Calculated properties

CaMg5Ga2 (Immm) by r2SCAN meta-GGA → volume per atom 22.8 Å3/atom
Co4PtNiAl2 (Cmmm) by MACE-MPA-0 (machine-learned potential) → volume per atom 12.2 Å3/atom
L12 Pt3Sn, uniaxial [111] strain of -2% by HSE12s → volume per atom 16.0 Å3/atom; vs experimental value: unstrained Pt3Sn (Pm-3m): volume 16.00 Å³/atom (diffraction)
Zr5TaSi4 (P4/m), +2.4% (001) biaxial strain by PET-OMAD-S (machine-learned potential) → volume per atom 18.1 Å3/atom
Hg2RhAl3 (R-3m), pressurized to 10 GPa by r2SCAN meta-GGA → volume per atom 16.1 Å3/atom
H4FeO2Br2 (C2/m) by LDA+U → volume per atom 12.8 Å3/atom
Bi3NbO7 (C222_1) by MACE-MPA-0 (machine-learned potential) → volume per atom 15.4 Å3/atom
Ru3Co2Al5 (R-3m) by r2SCAN meta-GGA → volume per atom 12.5 Å3/atom
tetragonal urea (CH4N2O), pressurized to 4 GPa by r²SCAN+D3(BJ) → volume per atom 7.6 Å3/atom; vs experimental value: CH4N2O (P-421m) at ambient pressure: volume 9.11 Å³/atom (293 K, diffraction)
CoAg2Sn4 (C2/m) by r²SCAN+rVV10 → volume per atom 20.8 Å3/atom
WTaMoRu5 (Cm) by PET-OMat-S (machine-learned potential) → volume per atom 14.9 Å3/atom
Sn7SSe5Te (R3m) by DFT (PBEsol) → volume per atom 26.5 Å3/atom
Cs3ScBr6 (Fm-3m) by DFT (PBEsol) → volume per atom 41.9 Å3/atom
U4ReOsAl6 (P-3m1), uniaxial [0001] strain of +1.5% by DFT-LDA → volume per atom 17.2 Å3/atom
TiNi4Pt (F-43m), pressurized to 10 GPa by WC → volume per atom 11.4 Å3/atom
NaLiScSbS4 (P2/m) by r2SCAN meta-GGA → volume per atom 20.2 Å3/atom
MgAgZn2Se4 (C2) by DFT (PBEsol) → volume per atom 24.0 Å3/atom
thiourea (CH4N2S) phase VI (Pnma), at 3 GPa by PET-OMat-S+D3(BJ) (machine-learned potential) → volume per atom 8.9 Å3/atom
IrCu5 (R32) by HSE12s → volume per atom 12.5 Å3/atom
CdBiP (C2) by BEEF-vdW → volume per atom 29.8 Å3/atom
Ti4TaAl5 (P4/mmm), +0.8% (001) biaxial strain by MACE-MPA-0 (machine-learned potential) → volume per atom 16.4 Å3/atom
RuPt3GeSi3 (R3) by DFT (PBEsol) → volume per atom 14.2 Å3/atom
Na2TlCl5 (I4mm) by DFT (PBEsol) (remark: doubtful: two programs disagree under PBEsol) → volume per atom 37.8 Å3/atom
HfGe2 (Cmcm) by PET-OMAD-S (machine-learned potential) → volume per atom 17.4 Å3/atom; vs experimental value: volume 18.03 Å³/atom (diffraction)
SnGeO2 (Pc), -0.5% (010) biaxial strain by r²SCAN+rVV10 → volume per atom 17.1 Å3/atom
C14H18Ag2Cl4N2 (C2/m) by r²SCAN+D3(BJ) → volume per atom 11.1 Å3/atom
L12 Fe3Pt, uniaxial [110] strain of +1.5% by DFT (PBEsol) → volume per atom 12.5 Å3/atom; vs experimental value: unstrained Fe3Pt (Pm-3m): volume 14.49 Å³/atom (diffraction)
zinc-blende BeS (F-43m), +1.5% biaxial strain in the (111) plane by DFT (PBEsol) → volume per atom 14.5 Å3/atom
Ge2RhSe2Te2 (C2/m) by rev-vdW-DF2 → volume per atom 24.3 Å3/atom
C2H6Cd (P21/c), at 6 GPa by rev-vdW-DF2 → volume per atom 8.0 Å3/atom; vs experimental value: C2H6Cd (P21/c) at ambient pressure: volume 11.16 Å³/atom (150 K, diffraction)
InSb (Cmcm) by PET-MAD-S 1.6 (machine-learned potential) → volume per atom 28.7 Å3/atom; vs experimental value: InSb (F-43m): volume 33.98 Å³/atom (diffraction)
Sn5CdTe6 (C2/m), +3% uniaxial strain along [010] by SG4 → volume per atom 30.2 Å3/atom